Ba2SrMoO6 (P21/c)
functional: r2SCAN
volume: 16 Å³/atom

Rb2HfF6 (P-3m1)
functional: PBE
volume: 19 Å³/atom
experiment: volume = 17.43 Å³/atom (diffraction)

LaSeCl (Pnma)
functional: r²SCAN+D3
volume: 25 Å³/atom

Cr3O8 (P-1)
functional: r²SCAN+U
volume: 14 Å³/atom